DFT results

## ordered GaTe0.5Se0.5 (P-6m2), -2.4% strain applied along the [11-20] axis
HSE06+D3 results
V/N: 27 Å3/atom

## ordered Hf0.5Zr0.5O2 (I-4m2), biaxially strained by -1.5% in the (001) plane
DFT (r2SCAN) results
V/N: 14 Å3/atom

## CdTe
r2SCAN+D4 results
V/N: 35 Å3/atom
measured: volume 34.01 Å³/atom (diffraction)

## Hf2ZnC (P63/mmc)
DFT (r2SCAN) results
V/N: 16 Å3/atom

## Bi3SbO2Se4 (Cm)
MACE-MPA-0+D3(BJ) (machine-learned potential) results
V/N: 24 Å3/atom

## NaMgAu2In2 (P-3m1)
DFT (r2SCAN) results
V/N: 21 Å3/atom

## Mg2AgGaS4 (I-42m)
DFT (LDA) results
V/N: 21 Å3/atom

## TaNb6VSe4 (I4mm)
SCAN+rVV10 results
V/N: 19 Å3/atom